formula & space group & system & theory & result & measured \\
\hline
RuO2 & P42/mnm & - & DFT-LDA & average volume per atom 10.1 Å³/atom & volume 10.45 Å³/atom (diffraction) \\
trigonal GaIn$_2$PAs$_2$ & P3m1, no. 156 & - & GGA-PBEsol & a-axis length 4.155 angstrom; cell length c 10.20 angstrom; density 5.228 g/cc; average nearest-neighbor distance 2.493 angstrom & - \\
cubic barium bismuthate (BaBiO$_3$) & Pm$\bar{3}$m, no. 221 & starting from the Pm-3m structure & MACE-MPA-0 (machine-learned potential) & structural energy difference relative to the Fm$\bar{3}$m form 0.00 meV per atom & - \\
trigonal Cd$_2$SeTe & P3m1, no. 156 & - & PBE+D3 & average volume per atom 31.6 Å³/atom & - \\
monoclinic Rb$_2$GeS$_3$ & C2/m, no. 12 & +1% biaxial strain parallel to (100), zero out-of-plane strain & MACE-MPA-0+D3(BJ) (machine-learned potential) & E$_{strain}$ 0.794 meV per atom; average of the two in-plane principal stresses (tension taken as positive) 0.404 GPa & - \\
monoclinic Al$_2$Ga$_2$InAs$_5$ & Cm, no. 8 & -2% (001) biaxial strain & r2SCAN meta-GGA & a-axis length 13.21 angstrom; lattice parameter b 3.987 angstrom; cell length c 9.999 angstrom; density 4.879 g/cc; average nearest-neighbor distance 2.446 angstrom; shortest bond length from Ga to its first coordination sphere 2.436 angstrom & - \\
trigonal Sn$_2$S$_3$Se & P3m1, no. 156 & +2% (0001) biaxial strain & PBE+D3(BJ) & average volume per atom 23.6 Å³/atom & - \\
In2GaAlSb4 & Cm & - & r2SCAN meta-GGA & avg. NN distance at the Sb site (4 neighbors) 2.753 angstrom & - \\